r2SCAN gives Cs2InBiI6 (Fm-3m) (+1.5% biaxial strain in the (111) plane) an average volume per atom of 50.4 Å³ per atom.
SevenNet-l3i5 (machine-learned potential) gives BaSr2Ti3O9 (P-3m1) an average volume per atom of 12.6 Å³ per atom.
r2SCAN predicts that Ca2Ir4InGe3 (P-4m2) (-3.6% [001] uniaxial strain) has an average volume per atom of 18.6 Å³ per atom.
r2SCAN gives Y4SiGeSe2 (Cmmm) an average volume per atom of 24.6 Å³ per atom.
MACE-MPA-0 (machine-learned potential) predicts that CdZn5SSe5 (P3m1) (-0.8% [11-20] uniaxial strain) has an average volume per atom of 24.1 Å³ per atom.
SevenNet-l3i5 (machine-learned potential) predicts that Sr2CdH6 (I4/mmm) (remark: doubtful: it relaxed to a cell whose proportions differ from the given one's by over 8%) has an average volume per atom of 13.2 Å³ per atom.
When LaMnO3 (Pnma) is measured, the volume is 12.12 Å³/atom (diffraction). PBEsol predicts that LaMnO3 (Imma) has an average volume per atom of 11.6 Å³ per atom.
Experimentally, unstrained C12H12Br2Cl2CuN2 (P-1) has a volume of 12.40 Å³/atom (111 K, diffraction). HSE06+D3 predicts that C12H12Br2Cl2CuN2 (P-1) (biaxially strained by +1.5% in the (001) plane) has an average volume per atom of 12.5 Å³ per atom.